Crystal; Symmetry; System; Theory; Remark; Result; measured
PdGa2S4; No. 13; -; DFT (r2SCAN); -; "mass density 4.23 g/cm³; energy relative to the most stable decomposition products 110 meV atom⁻¹; cohesive energy of the solid 3.69 eV atom⁻¹"; -
SrO; No. 128; -; DFT (r2SCAN); -; "modulus of rigidity (G) 47 GPa; Young's modulus (Y) 119 GPa"; "SrO (cubic, Fm-3m): Young's modulus = 143 GPa (293 K, polycrystal average from single-crystal data); SrO (rocksalt, Fm-3m): shear modulus = 59 GPa"
Sr2Ca3CdO6 (102); No. 70; -; DFT (r2SCAN); -; surface energy σ 0.8 J m-2; -
LiCaAlP2; No. 10; -; hybrid DFT (HSE06); -; calculated E_g 1.4 eV; -
BaHfSi3O9; No. 188; -; DFT (r2SCAN); -; "mass density 4.54 g/cm³; energy relative to the most stable decomposition products -20 meV atom⁻¹; cohesive energy of the solid 6.74 eV atom⁻¹"; -
ScNiB3; No. 63; -; DFT (r2SCAN); -; net magnetic moment μ 0.0 μ_B/atom; -
Al2Te3 (100); No. 36; -; DFT (r2SCAN); -; surface energy σ 0.2 J m-2; -
SrLaInS4; Pnma; -; DFT (r2SCAN); -; net magnetic moment μ 0.0 μ_B/atom; -
CaPt12Zn3; No. 229; -; DFT (r2SCAN); -; volume per atom 15 Å³/atom; -
Cd(OH)F; No. 186; -; r²SCAN+rVV10; -; calculated E_g 2.6 eV; -
Ag24As7PS32; No. 8; -; r²SCANh; -; enthalpy of formation -0.2 eV atom⁻¹; -
La4Mg7Ge6 (31-4); No. 12; -; DFT (r2SCAN); -; WF 3.5 eV; -
TaMo13As; No. 129; -; DFT-PBEsol; -; bulk elastic modulus 243 GPa; -
SnPBr; P41; -; DFT-PBEsol; -; "mass density 4.44 g/cm³; energy relative to the most stable decomposition products 49 meV atom⁻¹"; -
Cu3Co2IrO6; C2/m; -; DFT (r2SCAN); -; "mass density 7.80 g/cm³; cohesive energy of the solid 4.69 eV atom⁻¹"; -
PdIn2I8 (31-1); No. 12; -; r²SCAN+rVV10; perhaps lowered by a distortion; surface energy σ 0.1 J m-2; -
NaCaSiTe3; No. 12; -; DFT (r2SCAN); -; "mass density 3.99 g/cm³; energy relative to the most stable decomposition products 2 meV atom⁻¹; cohesive energy of the solid 3.46 eV atom⁻¹"; -
LiMg5Nb5O17(SO4); No. 9; -; r²SCANh; -; volume per atom 13 Å³/atom; -
Ni12Au2HgSn5 (010); No. 42; -; RPBE; relaxed again to a volume 8% larger than its try's; "RPBE ΔE_ads(*O) 2.65 eV; *OOH adsorption energy ΔE from RPBE 4.48 eV; RPBE adsorption energy of O relative to that of OOH -1.83 eV"; -
Mo3Ni20B6; C2/m; -; DFT (r2SCAN); -; "modulus of rigidity (G) 86 GPa; Young's modulus (Y) 232 GPa"; -
Cu2ReCl6; No. 14; -; r²SCAN+rVV10; -; volume per atom 21 Å³/atom; -
CsVTeO6 (013); No. 46; -; DFT (r2SCAN); -; surface energy σ 0.7 J m-2; -
KBa2VO5 (111); No. 140; -; DFT (r2SCAN); perhaps lowered by a distortion; surface energy σ 0.6 J m-2; -
Li2HfCl6; No. 148; -; the RPA on parting layers (on PBEsol's orbitals, with r²SCAN+D4's spacing and relaxation); -; ACFDT-RPA exfoliation energy E_exf 9.1 meV/Å²; -
Sr3LaAlNb4SiO14; No. 4; -; DD-RSH-CAM with spin-orbit coupling; -; calculated energy by which the lowest direct gap exceeds the band gap with the DD-RSH-CAM functional 0.08 eV; -
AgBi12In19O48; No. 1; -; r²SCANh; -; enthalpy of formation -1.5 eV atom⁻¹; -
Cs2Ba3Mo3Re2O20; No. 82; -; DFT (r2SCAN); -; net magnetic moment μ 0.0 μ_B/atom; -
Mn2CrSbO6; P-1; -; r²SCAN+U; -; "max. atomic moment 4.18 Bohr magnetons; magnetic polarization J 0.00 T; energy of the lowest non-ferromagnetic order relative to the ferromagnetic state -39 meV per magnetic atom"; Mn2CrSbO6 (P21/c): ordered moment = 4.8 μB (for Mn, 2 K, neutron powder diffraction)
TiCuSi (001); No. 62; sites: 1; RPA, on RPBE's structures; -; E_ads(H) from the RPA -0.83 eV; -
Bi2O(SeO3)(SeO4); No. 2; (01-1) surface; HSE06, as a correction to r²SCAN+rVV10; -; "HSE06-calculated ionization energy (IE) 7.35 eV; depth of the HSE06 conduction band edge below the vacuum level at the most stable surface 3.20 eV"; -
Cd5Al4S11; No. 5; -; r²SCAN+rVV10; -; energy relative to the most stable decomposition products 20 meV atom⁻¹; -
La4Si2O7Se3; No. 141; -; DFT (r2SCAN); -; volume per atom 17 Å³/atom; -